First-principles data

Cd4Hg4SSeTe6 [Pmm2]
functional: Stillinger-Weber (force field)
mean atomic volume: 31.8 Å3/atom

Ru [Fm-3m]
functional: LAK
average DOS within approximately ±0.4 eV of the Fermi level: 1.137 states/eV per atom
direction-averaged Drude plasma frequency: 10.37 eV
directionally averaged resistivity–mean free path product: 3.597 10⁻¹⁶ Ω m²
experiment: Ru (P63/mmc): product of resistivity and mean free path = 5.06 10⁻¹⁶ Ω m² (film, by Fuchs' model, Fuchs-Sondheimer fit of resistivity against thickness)

Heusler Pd2LiGe, (110)-oriented surface, 4.2 Å thick layer
functional: DFT-PBEsol
average DOS within approximately ±0.2 eV of the Fermi level: 0.418 states/eV per atom

Ga4C3 [R-3m], neutral carbon interstitial (C_{i}), 28-atom cell, C-rich growth conditions
functional: DFT-PBEsol
remark: doubtful
formation energy: 4.55 eV

Mo2WS2Se4 [Cm]
functional: PET-OMAD-S+D3(BJ) (machine-learned potential)
frequency of the lowest Γ-point optical mode (negative values denote imaginary frequencies): 97.83 cm⁻¹

Sn3PbO8 [Cmmm], (010)-oriented surface, 6.9 Å thick layer
functional: DFT-PBE
valence band maximum below the vacuum level: 7.60 eV

NiCo2Mn [Pmm2], (110)-oriented surface, 6.1 Å thick layer
functional: DFT-PBE
mean NN distance: 2.429 Å
height difference between the highest and lowest nuclei in the film: 4.613 Å
shortest interatomic contact: 2.359 Å

demicheleite-(Br) (BiSBr)
functional: DFT (LDA)
computed largest energy gap near the Fermi level: 1.809 eV
computed HOMO-LUMO gap: 1.809 eV
experiment: band gap = 1.88 eV (SbSI type)